DFT results

We ran r2SCANh on open-framework silicon (Si24) (space group #63) and found that its computed smallest valence-to-conduction band gap at the same k-point is 1.219 eV. Experiment gives it a smallest direct gap of 1.51 eV (single crystal, optical absorption).
We ran r2SCAN+rVV10 on Pb3O4 (space group Pbam) (+1% uniaxial strain along [100], other dimensions held) and found that its computed smallest valence-to-conduction band gap at the same k-point is 1.914 eV.
We ran PBEsol on lithium hexafluorohafnate (space group #162) and found that its isotropic shear modulus μ (Hill approximation) is 37.57 GPa, its aggregate Young's modulus Y (VRH) is 93.37 GPa, its single-crystal elastic constant C11 is 99.33 GPa, its single-crystal elastic constant C12 is 30.12 GPa and its single-crystal elastic constant C13 is 43.01 GPa.
We ran HSE06 on K$_2$TeBrCl$_5$ (space group #107) (uniaxial strain ∥ [100]: -1.2%) and found that its average volume per atom is 31.3 Å³/atom.
When SnSi$_5$C$_6$ (space group #146) (-3% [0001] uniaxial strain, lateral dimensions fixed) is calculated with r2SCAN (remark: doubtful), the electron band mass is 0.33 mₑ.
We ran PBEsol+DMFT on W$_2$VSe$_4$Te$_2$ (space group #156) and found that its largest persistent d-electron local moment in the paramagnet is 0.800 μB, its maximum instantaneous local moment of a d shell is 2.029 μB and its quasiparticle mass enhancement 1/Z is 1.614.
When ScB6As7 (space group R3) is calculated with GFN1-xTB (tight binding), the Debye temperature (elastic) is 469.1 K.
We ran PBEsol on Ti$_7$Ir (space group #139) and found that its average volume per atom is 15.8 Å³/atom.
When CO2-III (space group Cmce) (at 2 GPa) is calculated with HSE06+D3, the average volume per atom is 12.9 Å³/atom. As measured, CO2 (Pa-3) at ambient pressure has a volume of 14.82 Å³/atom (150 K, diffraction).
We ran r2SCAN on AgRb$_2$Cl (space group #63) and found that its B$_0$ is 13 GPa.
We ran SevenNet-0 (machine-learned potential) on TaHfNb$_2$C$_2$N$_2$ (space group #12) (remark: without LO-TO splitting) and found that its highest-frequency Γ mode without LO–TO splitting is 599 cm^-1.
When BaSiS$_3$ (space group #12) is calculated with PBEsol, the softest optical mode frequency at q = 0 (negative if unstable) is 56.09 cm^-1, the average electronic part of the relative permittivity is 5.320 and the isotropically averaged refractive index n(λ → ∞) is 2.307.